Crystal & Symmetry & Case & Functional & Remark & Result & measured \\
\hline
InGa4Sb5 & I-4 & - & PBEsol & - & theoretical energy gap 0.00 eV & - \\
Pb₃HgSe₂Te₂ & No. 166 & - & PBEsol & - & theoretical minimum direct band gap 0.669 eV & - \\
cubic aluminum nitride & No. 216 & -3% uniaxial strain along [110], other dimensions held & evGW0@r²SCAN & - & theoretical minimum direct band gap 6.527 eV & AlN (F-43m): smallest direct gap 5.93 eV (film, spectroscopic ellipsometry) \\
HgGa₄Sb₄S & No. 160 & - & PBE0 & - & theoretical energy gap 1.08 eV & - \\
Ba-Pt-Au compound BaPt₂Au₄ & No. 139 & - & PBEsol & - & C33 235.9 GPa; C44 34.39 GPa; polycrystalline Poisson's ratio ν (Hill average) 0.372; polycrystalline longitudinal sound velocity 3.438 km s⁻¹; polycrystalline shear wave velocity 1.550 km s⁻¹; elastic-constant Debye temperature T_D 194.3 K & - \\
W-Pt compound WPt₂ & No. 63 & - & PBEsol & - & electron-phonon coupling strength λ 0.289; electron MFP at 300 K 9.519 nm & - \\
Au₂CdPbS₂Se₂ & No. 42 & on the lattice of Ag2CdPbS2Se2 & PET-OMAD-S (machine-learned potential) & without LO-TO splitting & highest Γ-point phonon frequency 289 cm^-1 & - \\
BaHfP₂O₈ & No. 164 & - & HSE06 & - & theoretical minimum direct band gap 6.413 eV & - \\
Ta-W-Mo compound Ta₂WMo & No. 225 & - & LDA & without LO-TO splitting & highest Γ-point phonon frequency 225 cm^-1 & - \\
magnesium mercury zinc telluride MgHg₂Zn₃Te₆ & No. 156 & - & r2SCAN & without LO-TO splitting & highest Γ-point phonon frequency 275 cm^-1 & - \\
Pb₂GeSSe₂ & No. 107 & - & PBEsol & - & volume per atom 25.7 Å³/atom & - \\
Mg₂Hg₃Se₃Te₂ & No. 160 & -1.5% biaxial strain in the (0001) plane & PBEsol & without LO-TO splitting & highest Γ-point phonon frequency 307 cm^-1 & - \\
CdZn₃SiO₆ & No. 160 & - & SevenNet-0+D3(BJ) (machine-learned potential) & doubtful: the cell is unstable against strain in DFT & C11 -3.07 GPa; C12 315.6 GPa; C13 129.9 GPa; C33 321.8 GPa; C44 21.80 GPa & - \\
Al₂B₃N₅ & No. 119 & -1% biaxial strain in the (100) plane & HSE06 & - & theoretical energy gap 3.75 eV & - \\
Ba₃SrAsBiO & No. 44 & - & HISS & - & polycrystalline longitudinal sound velocity 3.522 km s⁻¹; polycrystalline shear wave velocity 2.038 km s⁻¹; elastic-constant Debye temperature T_D 208.4 K & - \\
strontium barium sulfide SrBa₃S₄ & No. 65 & - & MACE-MPA-0 (machine-learned potential) & - & bulk modulus K 44 GPa & - \\
alpha-germanium monotelluride & No. 160 & +2% uniaxial strain along [11-20] & SCAN & - & theoretical minimum direct band gap 0.766 eV & - \\
Ga₃BP₃As & No. 38 & on the lattice of Ga3BP3Sb & HSE06 & - & theoretical minimum direct band gap 1.552 eV & - \\
Rb₂ZrClI₃Br₂ & No. 8 & - & r2SCAN & - & lowest optical-branch frequency at the BZ center (negative for an imaginary mode) 16.65 cm^-1; relative permittivity ε_r (electronic contribution, averaged over directions) 3.455; mean long-wavelength refractive index 1.859 & - \\
Mg3Cd3Se2Te4 & P3m1 & - & r2SCAN & - & formation energy from the elements -0.91 eV atom⁻¹ & - \\
Ti-Cu-In compound TiCuIn & No. 194 & - & MACE-MPA-0 (machine-learned potential) & - & C44 45.29 GPa; polycrystalline Poisson's ratio ν (Hill average) 0.285; polycrystalline longitudinal sound velocity 4.680 km s⁻¹; polycrystalline shear wave velocity 2.568 km s⁻¹; elastic-constant Debye temperature T_D 332.9 K & - \\
calcium lead titanium oxide CaPbTi₂O₆ & No. 25 & - & HSE06 & - & theoretical minimum direct band gap 4.329 eV & - \\
Pr₂Zr₂O₅S₂ & No. 139 & - & PBEsol & without LO-TO splitting & highest Γ-point phonon frequency 805 cm^-1 & - \\
C₂HgN₂S₂ & No. 14 & - & BEEF-vdW & - & formation energy from the elements 0.22 eV atom⁻¹ & C2HgN2S2 (thiocyanate, C2/m): formation enthalpy 48 kcal/mol (single crystal) \\